| Compound | Symmetry | expt. | Functional | Result |
|---|---|---|---|---|
| Ba5(BO3)3F | Pnma | optical gap = 5.42 eV (orthorhombic, Sr5(BO3)3F type, single crystal, 80 K, optical absorption) | HSE06 hybrid DFT | calculated minimum vertical gap between the valence and conduction bands 5.68 eV; calculated band gap including spin-orbit coupling 5.68 eV |
| Rb2LiPuBr6 | P2_1/c | - | HSE06 hybrid DFT | calculated minimum vertical gap between the valence and conduction bands 3.45 eV |
| Rb2CuCr4O14·2H2O | P-1 | - | r2SCAN+U | calculated minimum vertical gap between the valence and conduction bands 2.52 eV |
| LiRaCuF6 | P312 | - | HSE06 hybrid DFT | calculated minimum vertical gap between the valence and conduction bands 4.12 eV; calculated band gap including spin-orbit coupling 4.00 eV |
| SrNbH5 | Pnnm | - | HSE06 hybrid DFT | calculated minimum vertical gap between the valence and conduction bands 0.45 eV; calculated band gap including spin-orbit coupling 0.32 eV; calculated Eg^dir (with SOC) 0.45 eV |
| KNp2Cl8 | P-1 | - | HSE06 hybrid DFT | calculated minimum vertical gap between the valence and conduction bands 0.50 eV |
| Ba2GdUO6 | Fm-3m | - | HSE06 hybrid DFT | calculated minimum vertical gap between the valence and conduction bands 3.91 eV |
| C10H6CdN12 | I4_1/amd | - | HSE06 hybrid DFT | calculated minimum vertical gap between the valence and conduction bands 4.43 eV; calculated band gap including spin-orbit coupling 4.43 eV |